{"formula": "orthorhombic CoAs2", "sg": "Pnnm", "xc": "DFT (PBEsol)", "remark": "doubtful: it includes the strain energy of another functional's geometry", "formation energy [eV per atom]": -0.36, "measured": "formation enthalpy -22 kcal/mol (marcasite, 298 K)"}
{"formula": "tetragonal BaPd2P2", "sg": "I4/mmm", "case": "input structure in space group I4/mmm", "xc": "DFT (r2SCAN)", "formation energy [eV per atom]": -0.82}
{"formula": "cubic Sc6Lu2CN", "sg": "Fm-3m", "xc": "DFT (r2SCAN)", "formation energy [eV per atom]": -0.40}
{"formula": "cubic Ba2SnRuO6", "sg": "Fm-3m", "xc": "DFT (PBEsol)", "remark": "doubtful: it includes the strain energy of another functional's geometry", "formation energy [eV per atom]": -2.00}
{"formula": "tetragonal NaCuH2O2", "sg": "P-4m2", "xc": "DFT (PBE)", "formation energy [eV per atom]": -0.86}
{"formula": "rhombohedral BiGaN2", "sg": "R-3m", "xc": "MACE-MPA-0 (machine-learned potential)", "formation energy [eV per atom]": 0.49}
{"formula": "trigonal TaWMo3As5", "sg": "P3m1", "xc": "DFT-LDA", "formation energy [eV per atom]": -0.29}
{"formula": "rhombohedral K6NbSbSe8", "sg": "R3", "xc": "revPBE", "remark": "doubtful: it includes the strain energy of another functional's geometry", "formation energy [eV per atom]": -0.96}
{"formula": "Cd3B2Ge3C2", "sg": "P-6m2", "xc": "DFT (r2SCAN)", "remark": "doubtful: it includes the strain energy of another functional's geometry", "formation energy [eV per atom]": 0.90}
{"formula": "orthorhombic TaNbSe5", "sg": "Pmn2_1", "xc": "DFT (PBE)", "formation energy [eV per atom]": -0.48}
{"formula": "cubic LiSi", "sg": "Fd-3m", "xc": "DFT (r2SCAN)", "formation energy [eV per atom]": 0.13, "measured": "LiSi (I41/a): formation enthalpy -36.61 kJ/mol (powder, 298 K)"}
{"formula": "tetragonal BaFeHfO4", "sg": "I4mm", "xc": "DFT (PBEsol)", "formation energy [eV per atom]": -2.48}
{"formula": "orthorhombic InCuO", "sg": "Aem2", "xc": "DFT (PBEsol)", "remark": "doubtful: it includes the strain energy of another functional's geometry", "formation energy [eV per atom]": -0.40}
{"formula": "rhombohedral AuSbTeSe", "sg": "R3m", "xc": "PET-OMAD-S (machine-learned potential)", "formation energy [eV per atom]": -0.08}
{"formula": "rhombohedral Mo3Sb2", "sg": "R-3m", "xc": "DFT (PBEsol)", "formation energy [eV per atom]": 0.21}
{"formula": "cubic Mg3Y2As4", "sg": "P-43m", "xc": "DFT-LDA", "formation energy [eV per atom]": -0.76}
{"formula": "Mn2AlB2 MAB phase", "sg": "Cmmm", "xc": "DFT (PBEsol)", "formation energy [eV per atom]": -0.53}
{"formula": "Sr2MnSeO6", "sg": "C2/m", "xc": "PBE+U", "formation energy [eV per atom]": -2.29}
{"formula": "tetragonal La2TiFeO6", "sg": "P4/mmm", "xc": "DFT (r2SCAN)", "remark": "doubtful: it includes the strain energy of another functional's geometry", "formation energy [eV per atom]": -3.17}
{"formula": "monoclinic Cr3SnO8", "sg": "C2/m", "xc": "DFT-LDA", "formation energy [eV per atom]": -2.13}
{"formula": "HfTi2VSi8", "sg": "Pm", "xc": "PET-OMAD-S (machine-learned potential)", "formation energy [eV per atom]": -0.59}
{"formula": "rhombohedral In3GaSb4", "sg": "R3m", "xc": "optB88-vdW", "remark": "doubtful: it includes the strain energy of another functional's geometry", "formation energy [eV per atom]": -0.11}
{"formula": "monoclinic SnWO5", "sg": "Pm", "xc": "DFT (PBE)", "formation energy [eV per atom]": -1.74}
{"formula": "HfWO5", "sg": "Pm", "xc": "DFT (PBEsol)", "remark": "doubtful: it includes the strain energy of another functional's geometry", "formation energy [eV per atom]": -2.71}
{"formula": "monoclinic InB5N4P2", "sg": "Cm", "xc": "DFT-LDA", "remark": "doubtful: it includes the strain energy of another functional's geometry", "formation energy [eV per atom]": -0.31}
{"formula": "monoclinic MgCd2ZnTe4", "sg": "Cm", "xc": "vdW-DF-C09", "formation energy [eV per atom]": -0.41}
{"formula": "monoclinic CoNi2Cu3Sn2", "sg": "Pm", "xc": "DFT (PBEsol)", "formation energy [eV per atom]": -0.06}
{"formula": "trigonal SnCSi2Te8", "sg": "P3m1", "xc": "revPBE+D3(BJ)", "remark": "doubtful: it includes the strain energy of another functional's geometry", "formation energy [eV per atom]": 0.83}
{"formula": "trigonal LuScMn2O6", "sg": "P-3m1", "xc": "LAK", "remark": "doubtful: it includes the strain energy of another functional's geometry", "formation energy [eV per atom]": -3.07}
{"formula": "tetragonal Bi2Te", "sg": "P4/nmm", "xc": "rev-vdW-DF2", "formation energy [eV per atom]": 0.08}
{"formula": "rhombohedral Ga2B3As5", "sg": "R3m", "xc": "optB88-vdW", "formation energy [eV per atom]": 0.08}
{"formula": "monoclinic NbTa2Si6", "sg": "C2/m", "xc": "PET-MAD-S 1.6 (machine-learned potential)", "formation energy [eV per atom]": -0.40}